Computed values

| crystal | symmetry | method | remark | result | expt. |
|---|---|---|---|---|---|
| Mn5Sb2O12 | R-3 | r²SCAN | - | density 5.65 g/cm³; energy above competing phases 32 meV/atom; cohesive energy 4.78 eV/atom | - |
| CoZr3 | Pnma | GGA-PBEsol | - | magnetic moment 0.0 μB per atom | - |
| Zn5Li6O8 | P1 | r²SCAN | - | density 4.28 g/cm³; cohesive energy 3.85 eV/atom | - |
| RbLaO2 | R-3m | r²SCAN | - | shear modulus 37 GPa; Young's modulus 94 GPa | - |
| Ni4Hf3Si4 | Immm | GGA-PBE | - | bulk modulus 176 GPa | - |
| FeRu2Si | Fm-3m | r2SCAN+rVV10 | - | calculated band gap 0.0 eV | - |
| ZrPdBaSe3 | Cmcm | optB86b-vdW | - | density 6.66 g/cm³; energy above competing phases 38 meV/atom | - |
| Nb2MnS4 | Pc | r2SCAN+rVV10 | - | largest atomic moment 4.14 μB; magnetisation 0.00 T; lead of parallel spins over the best other order -35 meV per magnetic atom | - |
| InBi2Te3Cl3 | Cm | r2SCAN+rVV10 | - | volume 34 Å³ per atom | - |
| rubidium hexabromostannate | P4/mnc | GGA-PBE | - | magnetic moment 0.0 μB per atom | - |
| niobium pentaiodide | C2/m | optB86b-vdW | - | magnetic moment 0.0 μB per atom | - |
| ZrNF | Pmmn | HSE | - | calculated least direct gap 3.11 eV | - |
| Ca2SrP2 | P-3m1 | HSEsol | - | volume 28 Å³ per atom | - |
| PbAuBa | P-62m | GGA-PBE | - | volume 32 Å³ per atom | - |
| β-SO3 | P21/c | r²SCAN | - | density 2.39 g/cm³; energy above competing phases -186 meV/atom; cohesive energy 3.99 eV/atom | density = 2.42 g/cm³ (asbestos-like form); SO3 (phase not stated): cohesive energy = 1480.8 kJ/mol (enthalpy of atomisation at 298 K) |
| Al4NiFe4W | P4/nmm | GGA-PBEsol | - | formation energy -0.4 eV per atom | - |
| ZrLiRbF6 | Immm | r²SCAN | - | volume 15 Å³ per atom | - |
| KNaPdF6 | P4/nmm | r²SCAN | - | formation energy -2.3 eV per atom | - |
| sodium barium orthovanadate | P-3m1 | r2SCAN+U | - | formation energy -2.7 eV per atom | - |
| BiZnCs | P63/mmc | r2SCAN+rVV10 | - | density 5.90 g/cm³; energy above competing phases -20 meV/atom; cohesive energy 2.05 eV/atom; states at Fermi level 0.02 per eV per atom | - |
| Y4AsP2 | P4/mmm | GGA-PBE | - | density 4.52 g/cm³; energy above competing phases 68 meV/atom; cohesive energy 5.14 eV/atom; states at Fermi level 0.72 per eV per atom | - |
| elpasolite CeNaCs2Br6 | - | r2SCAN+rVV10 | the magnetic order is undecided | largest atomic moment 1.00 μB; magnetisation 0.03 T; lead of parallel spins over the best other order 0.0 meV per magnetic atom | - |
| SnMg2S4 | I-42m | r²SCAN | - | volume 26 Å³ per atom | - |
| NbNi3 | Pmmn | r²SCAN | - | formation energy -0.3 eV per atom | formation enthalpy = -127.2 kJ/mol (powder, calorimetry) |
| MnNa2H2O | R3m | HSE | - | calculated least direct gap 3.68 eV | - |
| alpha-IrV | Cmmm | r²SCAN | - | density 14.86 g/cm³; energy above competing phases -47 meV/atom; cohesive energy 6.50 eV/atom; states at Fermi level 0.40 per eV per atom | - |
| RbInSe2 | C2/c | r2SCAN+rVV10 | - | energy to give off solid Se 1.33 eV per Se atom; mass that the first step gives off as Se 11.0 % | - |
| ZrLiKF6 | Immm | r²SCAN | - | volume 14 Å³ per atom | - |
| Na6CuPd2O6 | Immm | r²SCAN | - | largest atomic moment 0.63 μB; magnetisation 0.00 T; lead of parallel spins over the best other order -1.9 meV per magnetic atom | - |
| Ni3ZnMg2O6 | C2/m | r²SCAN | - | magnetic moment 0.2 μB per atom | - |
| LuPO4 | P6422 | GGA-PBE | - | magnetic moment 0.0 μB per atom | - |
| CrSr3N4 | R3m | a learned potential, on a structure that the potential relaxed and DFT didn't | - | volume by a learned potential, on a structure that it relaxed and DFT didn't 15.50 Å³ per atom; formation energy by a learned potential, on a structure that it relaxed and DFT didn't -0.685 eV per atom; energy above rivals by a learned potential, on a structure that it relaxed and DFT didn't 235 meV per atom | CrSr3N4 (Pbca): volume = 17.02 Å³/atom (293 K, diffraction) |